Y2IrAuC (P4/mmm); DFT-PBEsol; C$_{33}$: 475.4 GPa; C$_{44}$: 40.12 GPa; direction-averaged Drude plasma frequency: 4.402 eV; bare in-plane plasma frequency ω$_{p}$,ab: 4.301 eV; Drude plasma frequency for light polarized along c: 4.597 eV; orientationally averaged ρλ figure of merit: 16.98 10⁻¹⁶ Ω m²
tetradymite-type Bi2Te2Se (R-3m), +1.5% uniaxial strain along [1-100]; PET-OMat-S+D3(BJ) (machine-learned potential) (remark: without LO-TO splitting); highest-frequency Γ mode without LO–TO splitting: 151 cm⁻¹; vs experiment: unstrained Bi2Te2Se (R-3m): highest zone-centre phonon 157.7 cm⁻¹ (8 K, Raman scattering)
In$_{2}$NAs (R3m), on the lattice of In2NP; v2-sregTM; computed E$_{g}$: 0.00 eV
wurtzite ZnS, -1.2% uniaxial strain along [11-20]; DFT-r2SCAN; E$_{strained}$ − E$_{unstrained}$: 0.868 meV per atom; uniaxial stress (+ tensile, − compressive): -1.145 GPa
La2Y2O (P4/mmm); LDA (VWN); electronic density of states near the Fermi level (within about 0.4 eV): 1.044 states/eV per atom
Zr$_{4}$RuCu (Cmmm), +1% biaxial strain in the (100) plane; PET-OMAD-S (machine-learned potential) (remark: without LO-TO splitting); highest-frequency Γ mode without LO–TO splitting: 215 cm⁻¹
Rb3ClBr2 (P-3m1), at 0.5 GPa; DFT-PBEsol; static dielectric constant ε$_{0}$: 5.1
GaBNP (P3m1); LAK; computed E$_{g}$: 1.03 eV
ZnAu2Sn (Pm); WC (remark: doubtful: it includes the strain energy of another functional's geometry); formation energy per atom: -0.06 eV/atom
RbNa$_{2}$H$_{3}$ (Immm); DFT-PBEsol (remark: without LO-TO splitting); highest-frequency Γ mode without LO–TO splitting: 893 cm⁻¹
Al$_{4}$P$_{3}$N (Pm$\bar{3}$m); DFT (LDA); bulk modulus: 125 GPa
Cd$_{4}$HgSeTe$_{4}$ (R3m); DFT-PBEsol; bulk modulus: 43 GPa
SrPdRuGe$_{2}$ (I$\bar{4}$m2); DFT-HSE06; C$_{33}$: 101.8 GPa; C$_{44}$: 64.23 GPa; ν$_{H}$: 0.221; polycrystalline longitudinal sound velocity: 4.737 km s⁻¹; transverse elastic wave velocity in the polycrystal: 2.837 km s⁻¹; Debye temperature derived from elastic moduli: 348.9 K
ordered AlSb$_{0.6}$As$_{0.4}$ (Cm); DFT-HSE06; computed smallest valence-to-conduction band gap at the same k-point: 2.017 eV; directionally averaged hole effective mass (harmonic mean): 0.231 mₑ
TaSn$_{2}$ (I4/mcm); DFT-r2SCAN; lattice parameter along the a axis: 6.944 Å; c lattice constant: 5.546 Å; ρ: 10.39 g/cc; avg. NN distance r$_{NN}$: 2.896 Å
W4GaGeC2 (P-6m2), on the lattice of V4GaGeC2; DFT (LDA); electronic density of states near the Fermi level (within about 0.2 eV): 0.466 states/eV per atom
CaGa$_{2}$O$_{4}$ (Fd$\bar{3}$m); DFT-HSE06; computed E$_{g}$: 4.49 eV
ZnAgGaTe3 (Cm); DFT-r2SCAN; ρ: 5.768 g/cc; avg. NN distance r$_{NN}$: 2.644 Å; lattice parameter along the a axis: 14.56 Å; lattice parameter b: 4.356 Å; c lattice constant: 6.299 Å; conventional-cell β: 115.6 deg
Ta$_{2}$GaSi (R3m); PET-OMAD-S (machine-learned potential) (remark: doubtful: it relaxed to a cell whose proportions differ from the given one's by over 8%; without LO-TO splitting); highest-frequency Γ mode without LO–TO splitting: 458 cm⁻¹
SrCaRh$_{3}$Zn (R3m); DFT (LDA); electronic density of states near the Fermi level (within about 0.4 eV): 0.904 states/eV per atom
Pb$_{2}$SnZnSe$_{4}$ (Pm); vdW-DF; computed smallest valence-to-conduction band gap at the same k-point: 1.469 eV
Cs2SrGe2Se2S2 (C2/m); PET-MAD-S 1.6+D3(BJ) (machine-learned potential); volume per atom: 30.2 Å3/atom
BaIr$_{3}$B$_{2}$ (P6/mmm); DFT (LDA); formation energy per atom: -0.45 eV/atom
Cd2PAt (I-42d); PET-MAD-S 1.6+D3(BJ) (machine-learned potential); G$_{VRH}$: 10.29 GPa; E$_{Hill}$: 28.16 GPa; C$_{11}$: 42.62 GPa; C$_{12}$: 30.80 GPa; C$_{13}$: 31.94 GPa; C$_{33}$: 48.69 GPa
AlInO$_{2}$Cl$_{2}$ (Pmm2); HSE06+D3(BJ); volume per atom: 16.7 Å3/atom
Al$_{4}$P$_{2}$AsSb (Amm2); DFT-PBEsol; computed smallest valence-to-conduction band gap at the same k-point: 0.526 eV
C54-TiSi$_{2}$; DFT-HSE06 (remark: without LO-TO splitting); highest-frequency Γ mode without LO–TO splitting: 448 cm⁻¹
Na$_{2}$MnSnI$_{6}$ (R3); MACE-MPA-0 (machine-learned potential); formation energy per atom: -0.93 eV/atom
Fr$_{2}$MoOI$_{5}$ (I4mm), -4.5% uniaxial strain along [110]; r2SCANh (remark: not the ground state); maximum spin magnetic moment on a single atom: 0.473 μB; E$_{strained}$ − E$_{unstrained}$: 2.542 meV per atom; uniaxial stress (+ tensile, − compressive): -0.390 GPa
InGa$_{2}$Sb$_{3}$ (Imm2); PET-OMat-S (machine-learned potential); bulk modulus: 41 GPa
Ca$_{2}$Rh$_{2}$Hg (Immm); BLYP; electronic density of states near the Fermi level (within about 0.2 eV): 0.666 states/eV per atom
Nb$_{4}$Ni (Fmmm); DFT-PBEsol; wavenumber of the lowest-lying optical phonon at the Brillouin zone centre (negative if imaginary): 75.17 cm⁻¹